SnSiC₂ (P3m1, no. 156) / PBE / bulk modulus B0: 157 GPa
W₂Co₂BAs (Pmn2₁, no. 31) / MACE-MPA-0 (machine-learned potential) / bulk modulus B0: 307 GPa
SnGe2SeTe2 (P3m1) / LDA / bulk modulus B0: 46 GPa
Ca2I3Br (C2/m) / PET-OMat-S (machine-learned potential) / bulk modulus B0: 15 GPa
PbCdHgZn3Se6 (Cm) / PET-MAD-S 1.6 (machine-learned potential) / bulk modulus B0: 43 GPa
B1 barium sulphide / PET-OMat-S (machine-learned potential) / bulk modulus B0: 42 GPa; vs experiment: bulk modulus = 55.6 GPa
PbSi₅Ge₃C₃ (Cm, no. 8) / PET-MAD-S 1.6 (machine-learned potential) / bulk modulus B0: 103 GPa
TiGeN₂O (Cm, no. 8) / MACE-MPA-0 (machine-learned potential) / bulk modulus B0: 80 GPa
La₃ThZn₂ (Fmm2, no. 42) / PET-MAD-S 1.6 (machine-learned potential) (remark: doubtful: it relaxed to a cell whose proportions differ from the given one's by over 8%) / bulk modulus B0: 33 GPa
barium metal-I / PBEsol / bulk modulus B0: 9 GPa; vs experiment: bulk modulus = 10.3 GPa (bcc)
Sc2AlInN4 (Cm) / PET-OMat-S (machine-learned potential) / bulk modulus B0: 192 GPa
FeCoNi (Imm2, no. 44) / EAM (force field) / bulk modulus B0: 155 GPa; vs experiment: FeCoNi (alloy, Fm-3m): bulk modulus = 177 GPa (from single-crystal sound velocities)